Calculated properties

Formula	Symmetry	System	experiment	Functional	Result
MgLaGa2	P4/mmm	-	-	optB88-vdW	wavenumber of the lowest-lying optical phonon at the Brillouin zone centre (negative if imaginary) 20.64 cm^-1
Mg3Pt2Au	P4/mmm	-	-	r²SCAN	length of lattice vector a 3.031 angstrom; length of lattice vector c 10.52 angstrom; mass density 11.34 g/cm³; average nearest-neighbour interatomic distance 2.745 angstrom; average nearest-neighbor distance around Mg (CN = 12) 2.857 angstrom
YCo2NiB	P4/mmm	on the lattice of YRh2NiB	-	r2SCAN+SOC	calculated VBM–CBM gap 0.00 eV
Ca4Mg4SeSTe6	Pm	-	-	r²SCAN	hole effective mass mh* harmonically averaged over directions 0.443 m0; highest Γ-point phonon frequency of the simulation cell 315.9 cm^-1
Ba4ZnCuO6	C2/m	-	-	PBEsol+DMFT	maximum long-time d-shell magnetic moment in the paramagnetic phase 0.777 μB; largest instantaneous d-shell magnetic moment 0.916 μB
ZnTe	F-43m	+1.5% biaxial strain in the (111) plane	unstrained ZnTe (F-43m): volume 28.22 Å³/atom (diffraction)	r²SCAN	mean atomic volume 29.2 Å³ per atom
Cs2SrCd2S4	C2/m	-	-	GGA-PBEsol	hole effective mass mh* harmonically averaged over directions 0.848 m0; isotropic shear modulus μ (Hill approximation) 15.32 GPa; Young's modulus E in the Hill approximation 38.65 GPa; VRH Poisson's ratio 0.261; longitudinal sound velocity vl (polycrystalline) 3.265 km/s
SrCuPb	I41md	-	-	HSEsol	wavenumber of the lowest-lying optical phonon at the Brillouin zone centre (negative if imaginary) 48.26 cm^-1
HfW2N2	Immm	-	-	PET-MAD-S 1.6 (machine-learned potential)	compression modulus 296 GPa
HfTiSn2C4	P3m1	-1% biaxial strain in the (11-20) plane	-	HSE	calculated VBM–CBM gap 1.78 eV
rock-salt CaO	Fm-3m	-1% biaxial strain in the (110) plane	unstrained CaO (Fm-3m): optical gap 6.9 eV (at an unstated temperature)	PBEsol0	calculated VBM–CBM gap 5.91 eV
Sn3TeS2Se3	P3m1	-	-	HSE	D(E) averaged from about 0.2 eV below to about 0.2 eV above EF 0.103 states/eV per atom
Cs3F2Br	P-3m1	-4.5% biaxial strain in the (10-10) plane	-	PET-OMat-S (machine-learned potential)	ΔE vs. the undeformed cell 11.66 meV/atom; direction-averaged in-plane stress σip (positive for tension) -1.217 GPa
LiAlI4	I-4	-	-	HSE	calculated VBM–CBM gap 4.83 eV
RbTlI2	R3m	-	-	r2SCAN+SOC	hole effective mass mh* harmonically averaged over directions 1.859 m0
Mg2Cd2SeS3	Imm2	-	-	PET-OMAD-S (machine-learned potential)	isotropic shear modulus μ (Hill approximation) 40.23 GPa; Young's modulus E in the Hill approximation 102.2 GPa; highest Γ-point phonon frequency of the simulation cell 280.6 cm^-1; mixing enthalpy with respect to I41/amd MgCdS2 and I41/amd MgCdSe2 10.87 meV/atom; VRH Poisson's ratio 0.270; longitudinal sound velocity vl (polycrystalline) 5.152 km/s